Simulation summary

SiGe$_5$P$_8$ in Pm, at 3 GPa; DFT-PBEsol; volume: 20.9 Å³ per atom
TaCo$_3$ in R$\bar{3}$m, +2.4% biaxial strain in the (0001) plane; EAM (force field); volume: 12.6 Å³ per atom [lab value: unstrained TaCo3 (R-3m): volume = 12.21 Å³/atom (diffraction)]
Co$_5$C$_8$ in F$\bar{4}$3m; DFT-PBEsol; volume: 10.8 Å³ per atom
ε-InSe, +2% biaxial strain in the (0001) plane; PBE+D3(BJ); volume: 29.7 Å³ per atom
InAlGa3Sb5 in Pm, +3% uniaxial strain along [001]; CHGNet 0.3.0 (machine-learned potential); volume: 31.2 Å³ per atom
CMoN4Ti4 in Imm2, +0.75% [010] uniaxial strain; SevenNet-0 (machine-learned potential); volume: 9.8 Å³ per atom
SbSe$_2$ in C2/c; optB88-vdW; volume: 28.9 Å³ per atom
CrAu4 in I4/m, spins alternating (110) planes; DFT-PBE; volume: 17.4 Å³ per atom
CaCdC$_2$O$_6$ in R$\bar{3}$, +0.5% biaxial strain in the (10-10) plane; DFT-PBEsol; volume: 11.9 Å³ per atom
CdZnTe$_2$ in P$\bar{4}$m2; PBE+D4+SOC; volume: 31.3 Å³ per atom
antifluorite K$_2$Te; r2SCAN+D3(BJ); volume: 44.5 Å³ per atom [lab value: volume = 46.50 Å³/atom (diffraction)]
LiBr in P63/mmc; DFT-PBE; volume: 20.8 Å³ per atom [lab value: LiBr (Fm-3m): volume = 20.81 Å³/atom (diffraction)]